crystal, space group, case, experiment, theory, remark, result
Al2CaS4, "Cccm, No. 66", -, "Al2CaS4 (Fddd): band gap 4.83 eV (single crystal, 13 K, optical absorption)", HSE06, -, calculated band gap 4.86 eV
GaN, -, -, band gap 3.44 eV (direct), B3LYP, -, calculated band gap 3.56 eV
CaZrPt2, P4/mmm, -, -, AM05, -, volume per atom 19.9 A^3/atom
NaGaIn2I6, R-3, -, -, PET-MAD-S 1.6 (machine-learned potential), -, formation energy -0.77 eV atom⁻¹
Zn4Mg3O7, "R3m, No. 160", -, -, optB88-vdW, doubtful: it includes the strain energy of another functional's geometry, formation energy -2.22 eV atom⁻¹
Hf2SSe2Te, "P3m1, No. 156", -, -, r2SCAN+rVV10, -, mean density of states in a window of roughly ±0.2 eV centred on E_F 0.177 states/eV per atom
Al3Ir4Mo, "P4/mmm, No. 123", -, -, r2SCAN+rVV10, -, mean density of states in a window of roughly ±0.2 eV centred on E_F 0.659 states/eV per atom
Cu2RbCs3P2, "Pm, No. 6", -3.6% (100) biaxial strain, -, HSE06, -, calculated minimum direct band gap 1.677 eV
AlV2, "I4/mmm, No. 139", -, -, LDA, -, volume per atom 13.4 A^3/atom
Sc2Te, "P4/nmm, No. 129", -, -, PBEsol, -, density 4.918 g/cc; average nearest-neighbour interatomic distance 2.912 Å; cell length a 3.916 Å; unit-cell edge length c 9.579 Å; mean bond length between the Te site and its 6 nearest neighbours 2.975 Å
GaB3As3P, "P3m1, No. 156", -, -, PET-OMAD-S (machine-learned potential), -, lowest optical-branch frequency at the BZ center (negative for an imaginary mode) 64.63 1/cm
Mg2GaPN4, Pmn21, -1.6% biaxial strain in the (001) plane, -, r2SCAN+D3(BJ), without LO-TO splitting, highest-frequency Γ mode without LO–TO splitting 957 1/cm
GaNb4SiN2, "P-6m2, No. 187", -, -, PET-OMat-S (machine-learned potential), -, volume per atom 14.2 A^3/atom
α-BeSO4, -, under 3 GPa pressure, -, GW (G0W0@PBEsol), -, calculated band gap 10.48 eV
FeScBa2O6, "Fm-3m, No. 225", -, -, LC-ωPBE, not the ground state, bulk modulus B_0 172 GPa
TiZr3S8, "R-3m, No. 166", under 8 GPa pressure, -, rVV10, -, lowest optical-branch frequency at the BZ center (negative for an imaginary mode) 42.51 1/cm